Computed values

Task: estimate the PBEsol result for D1a Ni$_{4}$W (ε_[100] = -1%, uniaxial).
Answer: mean atomic volume 11.2 Å³ per atom
In experiments on unstrained Ni4W (I4/m), the volume is 11.67 Å³/atom (diffraction).